Computed values

According to PBEsol, TiTa<sub>3</sub>Co<sub>8</sub> (space group #156) (uniaxial strain ∥ [0001]: -0.75%) has a volume of 12 Å³ per atom.
According to HSE06@PBE, a nanosheet of Ga<sub>2</sub>SeS (isotropic in-plane strain of +1%) (remark: doubtful) has an electron affinity of 3.5 eV.
In experiments on CuAlO2 (P63/mmc), the volume is 9.99 Å³/atom (diffraction). According to PET-OMAD-S+D3(BJ) (machine-learned potential), 2H-CuAlO<sub>2</sub> (space group #194) has a volume of 10 Å³ per atom.
According to PET-OMAD-S (machine-learned potential), Pb<sub>6</sub>SSe<sub>2</sub>Te<sub>3</sub> (space group #12) ((001) in-plane biaxial strain of +1.2%) has a volume of 31 Å³ per atom.
At the PBE+D3(BJ) level, Sr3Co2O5Cl2 (space group I4/mmm) (+0.75% uniaxial strain along [110]) (remark: doubtful) shows a net moment of 0.3 μB per atom.
At the MACE-MPA-0 (machine-learned potential) level, NaBiTi<sub>2</sub>O<sub>6</sub> (space group #12) shows an energy relative to the P4/mmm structure of -43.46 meV/atom.
According to PBEsol, Co<sub>6</sub>ZrSiGe<sub>5</sub> (space group #187) (uniaxial strain ∥ [1-100]: +1%) has a lattice constant a of 5.014 Å, a lattice constant c of 7.642 Å, a density of 8.397 g/cm³, a mean distance to the nearest neighbour of 2.403 Å, a shortest distance from Zr to its first shell of neighbours of 2.607 Å and a longest distance from Zr to its first shell of neighbours of 3.168 Å.
At the mBJ level, Na<sub>3</sub>FeO<sub>4</sub> (space group #31) ((001) in-plane biaxial strain of -0.8%) shows a largest spin moment on one atom of 1.748 μB.
According to HSE06@PBE, Ruddlesden-Popper Ba<sub>2</sub>ZrO<sub>4</sub> (space group #139) has a calculated smallest direct gap of 5.141 eV.
According to MACE-MPA-0 (machine-learned potential), Sr<sub>2</sub>FeH<sub>6</sub> (space group #225) has an energy of formation of -0.6 eV per atom.
According to rev-vdW-DF2, GeZrO<sub>3</sub> (space group #87) (P = 1 GPa) has a lattice constant a of 12.55 Å, a lattice constant c of 3.883 Å, a density of 4.600 g/cm³, a mean distance to the nearest neighbour of 1.930 Å, a shortest distance from Zr to its first shell of neighbours of 1.943 Å and a longest distance from Zr to its first shell of neighbours of 2.053 Å.
At the PBEsol level, BaSrIn<sub>4</sub>As<sub>4</sub> (space group #164) (remark: doubtful: it includes the strain energy of another functional's geometry) shows an energy of formation of -0.6 eV per atom.
At the PET-MAD-S 1.6 (machine-learned potential) level, Ca<sub>3</sub>Zr<sub>3</sub>In<sub>2</sub>N<sub>2</sub> (space group #115) shows a shear modulus (Hill average) of 58.64 GPa, a Young's modulus (Hill average) of 143.4 GPa, an elastic constant C11 of 151.3 GPa, an elastic constant C12 of 51.06 GPa, an elastic constant C13 of 52.27 GPa and an elastic constant C33 of 163.1 GPa.
According to PET-OMAD-S (machine-learned potential), Li<sub>4</sub>Sb<sub>3</sub>Br<sub>3</sub> (space group #8) has a volume of 28 Å³ per atom.
At the PBE level, Pb<sub>3</sub>ZrTi<sub>2</sub>O<sub>9</sub> (space group #99) ((001) in-plane biaxial strain of -1%) shows a hole mass (harmonic mean over directions) of 0.496 m_e.
According to AM05, Mg<sub>8</sub>S<sub>7</sub>Se (space group #156) has a calculated smallest direct gap of 2.621 eV.